{"compound": "TiS2", "space_group": "#58", "method": "DFT-PBE", "V/N [A^3/atom]": 19.2, "experimental value": "TiS2 (C2/m): volume 39.12 Å³/atom (diffraction)"}
{"compound": "NiSrO2", "space_group": "#63", "method": "DFT-HSE06", "V/N [A^3/atom]": 13.8, "experimental value": "volume 14.34 Å³/atom (diffraction)"}